Crystal & Space group & System & Method & Remark & Result & experiment \\
\hline
TiRuSi (titanium ruthenium silicide) & Pnma, orthorhombic & +3% shear strain between [001] and [010] & PBE & - & density of states N(E) averaged over approximately EF ± 0.4 eV 0.612 states/eV per atom; strain energy 4.225 meV per atom; tangential stress 3.040 GPa & - \\
MnP-type PdGe & Pnma & - & r2SCAN & - & density of states N(E) averaged over approximately EF ± 0.4 eV 0.269 states/eV per atom & - \\
NbRu4MoC6 (niobium ruthenium molybdenum carbide) & P-6m2, hexagonal & - & PBEsol & - & density of states N(E) averaged over approximately EF ± 0.4 eV 0.516 states/eV per atom & - \\
intermetallic La3Pt2 & R-3, rhombohedral & on the lattice of La3Rh2 & r2SCAN & - & density of states N(E) averaged over approximately EF ± 0.4 eV 0.869 states/eV per atom & - \\
Co3PtSi8 (cobalt platinum silicide) & Cmmm, orthorhombic & at 4 GPa & PBE & - & density of states N(E) averaged over approximately EF ± 0.4 eV 0.282 states/eV per atom & - \\
intermetallic AgIn & P2/m, monoclinic & - & r2SCAN & - & density of states N(E) averaged over approximately EF ± 0.4 eV 0.303 states/eV per atom & - \\
Fe5B2P & I4/mcm, tetragonal & +4.5% biaxial strain in the (001) plane, other dimensions held & PBEsol & - & density of states N(E) averaged over approximately EF ± 0.4 eV 0.907 states/eV per atom; spin polarization near the Fermi level -44.54 %; maximum local spin moment 2.192 μ_B; ⟨σ∥⟩ (tension positive) 18.73 GPa & unstrained Fe5B2P (tetragonal, I4/mcm): ordered moment = 1.73 μB (for Fe, magnetization) \\
intermetallic RuRhCo2Al4 & Pmm2, orthorhombic & - & PBE & - & density of states N(E) averaged over approximately EF ± 0.4 eV 0.383 states/eV per atom & - \\
W4GeSi7 & Amm2, orthorhombic & at 2 GPa & r2SCAN & - & density of states N(E) averaged over approximately EF ± 0.4 eV 0.103 states/eV per atom & - \\
TiMo2SnS8 & C2/m & - & GFN1-xTB (tight binding) & doubtful: it relaxed to a cell whose proportions differ from the given one's by over 8% & density of states N(E) averaged over approximately EF ± 0.4 eV 0.667 states/eV per atom & - \\
NaAsSTe & Pmm2, orthorhombic & - & PBE & - & density of states N(E) averaged over approximately EF ± 0.4 eV 0.316 states/eV per atom & - \\
Ti3WGe3Si5 & P2 & - & r²SCAN+rVV10 & - & density of states N(E) averaged over approximately EF ± 0.4 eV 0.304 states/eV per atom & - \\
Zr6AlSiC4 & P-6m2, hexagonal & - & PBE & - & density of states N(E) averaged over approximately EF ± 0.4 eV 0.290 states/eV per atom & - \\
intermetallic BaPb3 & R-3m, rhombohedral & +2% uniaxial strain along [0001] & PBE+D3(BJ) & - & density of states N(E) averaged over approximately EF ± 0.4 eV 0.487 states/eV per atom; strain energy 2.387 meV per atom; uniaxial stress (tension positive) 1.034 GPa & - \\
SiFe2Al & Fm-3m, cubic & - & PBE & doubtful & density of states N(E) averaged over approximately EF ± 0.4 eV 0.653 states/eV per atom & - \\
Hf3NbS8 (hafnium niobium sulfide) & P2/m, monoclinic & - & r²SCAN+rVV10 & - & density of states N(E) averaged over approximately EF ± 0.4 eV 0.235 states/eV per atom & - \\
V4AlC3 (vanadium aluminum carbide) & P63/mmc, hexagonal & on the lattice of Nb4AlC3 & rev-vdW-DF2 & - & density of states N(E) averaged over approximately EF ± 0.4 eV 0.783 states/eV per atom & - \\
CoNiSi4 (cobalt nickel silicide) & C2/m, monoclinic & +3% biaxial strain in the (001) plane & PBEsol & doubtful: the average over energy may be far from the value at the Fermi level itself, and can even change the other way & density of states N(E) averaged over approximately EF ± 0.4 eV 0.198 states/eV per atom & - \\
pentlandite nonacobalt octasulfide & - & +1.5% biaxial strain in the (110) plane & r2SCAN & - & density of states N(E) averaged over approximately EF ± 0.4 eV 0.436 states/eV per atom; strain energy 4.485 meV per atom; ⟨σ∥⟩ (tension positive) 3.654 GPa & - \\
alpha-diniobium carbide & Pnma, orthorhombic & - & revTPSS & - & density of states N(E) averaged over approximately EF ± 0.4 eV 0.426 states/eV per atom & - \\
CuRu2P2I2 & F-43m, cubic & -0.5% uniaxial strain along [111] & PBE & - & density of states N(E) averaged over approximately EF ± 0.4 eV 0.437 states/eV per atom; strain energy 0.218 meV per atom & - \\
intermetallic Ta4Co7Cu & C2/m, monoclinic & +1% biaxial strain in the (100) plane, other dimensions held & PBE & - & density of states N(E) averaged over approximately EF ± 0.4 eV 1.372 states/eV per atom & - \\
ReTcB4 (rhenium technetium boride) & C2/m, monoclinic & - & PBE & - & density of states N(E) averaged over approximately EF ± 0.4 eV 0.218 states/eV per atom & - \\
ZrTaSi4 (zirconium tantalum silicide) & Pmma, orthorhombic & - & r2SCAN & - & density of states N(E) averaged over approximately EF ± 0.4 eV 0.358 states/eV per atom & - \\